Calculated properties

* CSn (P63mc): DFT (PBEsol) cell volume per atom 15.9 Å³ per atom
* zincblende InSb: PET-MAD-S 1.6+D3(BJ) (machine-learned potential) cell volume per atom 34.4 Å³ per atom [observed: volume 33.85 Å³/atom (diffraction)]
* 4H-CdI2 (P63mc): PBE+D3(BJ) cell volume per atom 35.4 Å³ per atom [observed: CdI2 (P3m1): volume 35.47 Å³/atom (diffraction)]
* MoNTi (I-4m2): DFT (PBEsol) cell volume per atom 11.7 Å³ per atom
* CsCl-type RuTi: PET-OMat-S (machine-learned potential) cell volume per atom 14.6 Å³ per atom [observed: volume 14.42 Å³/atom (diffraction)]
* ζ-C3Nb4: DFT (PBEsol) cell volume per atom 12.2 Å³ per atom
* body-centered cubic W: DFT (PBEsol) cell volume per atom 15.7 Å³ per atom [observed: volume 15.85 Å³/atom (diffraction)]
* GeN4Si2 (Pm): GFN1-xTB (tight binding) cell volume per atom 11.8 Å³ per atom
* B12Cr2Mo (Immm): SevenNet-0 (machine-learned potential) cell volume per atom 7.8 Å³ per atom
* Li4O4Si (Cmcm): MACE-MPA-0 (machine-learned potential) cell volume per atom 9.5 Å³ per atom
* Cl6Na3Y (R-3): DFT (PBEsol) cell volume per atom 26.4 Å³ per atom [observed: Cl6Na3Y (P21/c): volume 25.23 Å³/atom (293 K, diffraction)]
* Al3Co (Pm-3m): MEAM (force field) cell volume per atom 13.8 Å³ per atom
* Hf2Se8SnZr (P1): DFT (PBE) cell volume per atom 23.9 Å³ per atom
* CuAu-ordered AsGa2Sb: PBE+D3(BJ) cell volume per atom 26.1 Å³ per atom
* O4VW (Cmmm): DFT (PBE) cell volume per atom 10.9 Å³ per atom
* Au4Cu5Zn3 (P321): DFT-LDA cell volume per atom 13.6 Å³ per atom
* wurtzite SeZn (P63mc): DFT (PBE) cell volume per atom 23.5 Å³ per atom [observed: volume 22.39 Å³/atom (diffraction)]
* D019 CdMg3: DFT-LDA cell volume per atom 20.9 Å³ per atom
* Ta3Sb (Pm-3n): DFT (PBEsol) cell volume per atom 18.0 Å³ per atom [observed: volume 18.24 Å³/atom (diffraction)]
* CuAu-type GaInP2: PET-OMat-S (machine-learned potential) cell volume per atom 23.6 Å³ per atom
* B1 ClK: PBE+D3+SOC cell volume per atom 32.7 Å³ per atom [observed: volume 31.15 Å³/atom (diffraction)]
* C (Fd-3m): r2SCAN meta-GGA cell volume per atom 5.7 Å³ per atom [observed: volume 5.67 Å³/atom (313 K, diffraction)]
* AsO8PY2 (I-4m2): SevenNet-l3i5 (machine-learned potential) cell volume per atom 13.0 Å³ per atom
* fct FePt: PET-OMat-S (machine-learned potential) cell volume per atom 13.0 Å³ per atom [observed: volume 13.80 Å³/atom (diffraction)]
* PdRuSi (P-62m): DFT (PBEsol) cell volume per atom 13.8 Å³ per atom
* Ca2SeTe (R-3m): PET-OMAD-S (machine-learned potential) cell volume per atom 28.1 Å³ per atom
* InGaAl2 (Pm): PET-OMat-S (machine-learned potential) cell volume per atom 20.2 Å³ per atom
* Cd2O4Si (Imma): DFT (PBEsol) cell volume per atom 11.9 Å³ per atom
* InN6Sc5 (P2/m): DFT (PBE) cell volume per atom 11.8 Å³ per atom
* GeHf4O16Si2Sn (P-4m2): SevenNet-l3i5 (machine-learned potential) cell volume per atom 11.8 Å³ per atom
* CsRb (P4/mmm): DFT (PBE) cell volume per atom 103.1 Å³ per atom
* rocksalt PbTe (Fm-3m): SevenNet-l3i5 (machine-learned potential) cell volume per atom 35.4 Å³ per atom [observed: volume 33.73 Å³/atom (diffraction)]